Computed values

When a (101̄2) slab of Sc₂NbN₃ (space group P3̄m1) is calculated with r²SCAN, the γ_surf is 1.42 J/m2.

We ran r2SCAN+rVV10 on Mn₃FeS₆ (space group P1) and found that its calculated energy gap is 0.14 eV.

We ran r²SCAN on Ca2ThHf6O16 (space group R-3) and found that its volume is 12.7 Å³ per atom.

When 8H-ZnS (space group P63mc) is calculated with the study of doping limits (r2SCAN+rVV10, against HSE06's band edges), the n-type Fermi-level pinning position below the conduction band edge is 0.26 eV, the EF − EV at the p-type doping limit is -0.36 eV and the larger of the doping-limit offsets EC − E_lim(n) and E_lim(p) − EV is 0.26 eV.

When zirconium orthogermanate (space group I4₁/amd) is calculated with r²SCAN, the Wulff-shape surface energy Σγ_hkl A_hkl/ΣA_hkl is 1.184 J/m2, the percentage of total facet area from the dominant form in the equilibrium morphology is 54 %, the flatness of the minimum-surface-energy crystal shape is 1, the particle elongation (Gibbs–Wulff construction) is 1.61, the equilibrium crystal shape (ECS) sphericity Ψ is 0.87 and the formation energy of a 5 nm nanoparticle is -2.660 eV/atom.

We ran r²SCAN on Gd₃InMo₆O₂₄ (space group P1) and found that its incompressibility is 66 GPa.

When NiIr₃ (space group I4/mmm) is calculated with r²SCAN, the largest atom-resolved magnetic moment is 0.73 μ_B, the magnetization is 0.27 T, the magnitude of the spin polarisation P at the Fermi energy is 19 % and the ferromagnetic stabilization energy relative to the lowest competing magnetic order is 16 meV per magnetic atom.

We ran r²SCAN on Zn₂HfO₄ (space group C2/m) and found that its D_calc is 6.96 g/cm³, its energy relative to competing phases is 68 meV/atom and its E_coh is 5.45 eV/atom.

When Bi₇Al₈W(BO₃)₁₆ (space group C2) is calculated with HSE, the calculated energy gap is 3.00 eV.

We ran r2SCANh on Pb₁₅Tm₈CdSb₈O₄₈ (space group P1) and found that its D_calc is 9.41 g/cm³ and its energy relative to competing phases is 27 meV/atom.

We ran HSE on Mg₃Te₂Se (space group Cc) and found that its calculated minimum direct energy gap is 3.20 eV.

When thortveitite-type Mg2As2O7 (space group C2/m) is calculated with r2SCAN+U, the D_calc is 3.97 g/cm³ and the energy relative to competing phases is -3 meV/atom. When it is measured, the density is 3.982 g/cm³ (thortveitite type, directly measured density).

We ran r²SCAN on Co₃Pd₅ (space group Cmmm) and found that its volume is 13.7 Å³ per atom.

When La₆MgSi₂ (space group P6̄2m) is calculated with r²SCAN, the calculated energy gap is 0.00 eV.

We ran r²SCAN on Sc₂RuTl (space group P4/mmm) and found that its magnetization M is 0.00 μB per atom.

We ran RPBE on half-Heusler MgPdSb (remark: +4.22 eV on another face) and found that its adsorption energy of atomic carbon at the GGA-RPBE level is 3.63 eV.

We ran r²SCAN on the (001) surface of Ta4Ni9Cu3 (space group Pmm2) (no spin) and found that its γ_surf is 2.30 J/m2.

We ran r2SCAN+rVV10 on K3Sc(PO4)2 (space group P-3m1) and found that its electron effective mass for density of states calculations is 2.03 m0, its DOS effective mass md* for holes is 11.89 m0, its minimum interband spacing to the next-higher band over near-edge electron states is 0.10 eV, its electron effective mass in the lightest direction is 1.37 m0, its heaviest principal electron mass is 8.34 m0 and its magnitude of the exchange splitting of the conduction band edge is 0.00 eV.

We ran r2SCAN+rVV10 on strontium zirconium selenide (space group Pnma) and found that its lowest energy change on exchanging the positions of two dissimilar atoms is 2.87 eV.

We ran r²SCAN on zinc pyrovanadate (space group P1̄) (spin-paired calculation) and found that its calculated energy gap is 2.74 eV.

We ran optB86b-vdW on silicon monotelluride (space group R3m) and found that its D_calc is 5.16 g/cm³ and its energy relative to competing phases is 192 meV/atom.

When a (101̄3) slab of AlGeTe₃ (space group P3̄1m) is calculated with r2SCAN+rVV10, the γ_surf is 0.24 J/m2.

We ran G0W0 from r2SCAN on SbSiTe₃ (space group R3̄) and found that its quasi-particle gap from single-shot GW is 0.84 eV. As measured, it has a band gap of 0.6 eV (powder, optical absorption edge).

We ran r²SCAN on calcium tantalum oxynitride (space group Pna2₁) and found that its rigidity modulus is 104 GPa and its elastic modulus is 256 GPa.

When a (001) slab of Hf₄PdAg (space group P4/mmm) is calculated with the study of adsorption in BEEF-vdW (on RPBE's structures), the Bayesian error estimate σ for the adsorption energy of oxygen (BEEF-vdW) is 0.36 eV, the BEEF-vdW ensemble standard deviation of the OOH adsorption energy is 0.31 eV and the standard deviation of E_ads(O) − E_ads(OOH) over the BEEF-vdW ensemble is 0.25 eV.

When the (111) surface of Zr5TaC6 (space group C2/m) is calculated with the study of adsorption in HSE06 (starting from r2SCAN's structures), the OH adsorption energy (HSE06) is -1.366 eV.

When BaNb₄O₁₁ (space group P6₃22) is calculated with HSE, the magnetization M is 0.00 μB per atom.

We ran r²SCAN on Li₈CuTa₇O₂₄ (space group P1) (remark: the magnetic order is undecided) and found that its largest atom-resolved magnetic moment is 0.63 μ_B, its magnetization is 0.06 T and its ferromagnetic stabilization energy relative to the lowest competing magnetic order is 0.0 meV per magnetic atom.

We ran r2SCAN, over all directions on LiCaP (space group Pnma) and found that its electron effective mass m* is 0.57 m0.

When BiAuO₃ (space group Pnma) is calculated with an optimally tuned hybrid (PBE-based), the tuned short-range Hartree–Fock exchange fraction is 16.2 % and the ⟨r²⟩ − ⟨r⟩² of the Wannier function used for tuning is 2.00 Å².

When Y₂TaRu₅B₂ (space group P4/mbm) is calculated with r²SCAN, the incompressibility is 218 GPa.

We ran r²SCAN on a (001) slab of CoNi₃Si₄ (space group Pm) (spin-paired calculation) and found that its γ_surf is 2.04 J/m2.